Computed values

zircon-type LuO4V, Fe atom occupying a vanadium lattice site (Fe_V), site fraction 1/6 / DFT (r2SCAN) / total spin magnetic moment of the cell 3 μ_B / largest atomic spin magnetic moment 2.192 μ_B
Rb2Se4Sn2Sr (C2/m), (100)-oriented surface, thickness t = 7.9 Å / hybrid DFT (HSE06) / electron affinity χ 2.95 eV
In2Te3 (R-3c) / DFT-PBEsol / average volume per atom 32.0 Å³/atom [experimental value: In2Te3 (F-43m): volume 35.18 Å³/atom (diffraction)]
AuInLaZn2 (I-4m2), (100)-oriented surface, thickness t = 6.5 Å / hybrid DFT (HSE06) / workfunction 3.56 eV
BiIn2SbTe6, neutral vacant Te site (Va_Te) (site 5 of 6) in a sheet, relative to the pure elements, supercell of 20 atoms / DFT (LDA) (remark: doubtful: it includes the strain energy of another functional's geometry) / defect formation enthalpy ΔH_f 1.13 eV
Al6Ni3PtRu2 (P4/mmm), Ag atom occupying a Ru lattice site (Ag_Ru), site fraction 1/8 / vdW-DF2 / electronic density of states near the Fermi level (within about 0.4 eV) 0.380 states/eV per atom
GeScSe (P4/nmm), neutral vacant Se site (Va_Se), calculated in a cell of 24 atoms / DFT (r2SCAN) / electronic density of states near the Fermi level (within about 0.4 eV) 0.288 states/eV per atom
FeGe2Nb (P4/nmm) / PBEsol+DMFT / largest screened d-shell local moment in the paramagnetic phase 1.939 μ_B / max. instantaneous d moment 2.396 μ_B
As2Cd (Pna21), (110)-oriented surface, thickness t = 9.9 Å / SCAN / ionization potential 4.78 eV
A15 AuV3, Ti atom occupying an Au lattice site (Ti_Au), site fraction 1/8 / DFT-PBEsol / electronic density of states near the Fermi level (within about 0.4 eV) 1.296 states/eV per atom
BaIn2Y (P4/mmm), (110)-oriented surface, thickness t = 11.0 Å / DFT (LDA) (remark: doubtful: it includes the strain energy of another functional's geometry) / surface energy per unit area 0.75 J/m²
NiPtY (P-62m), (10-10)-oriented surface, thickness t = 17.6 Å / r²SCAN+rVV10 (remark: doubtful: it includes the strain energy of another functional's geometry) / surface energy per unit area 1.95 J/m²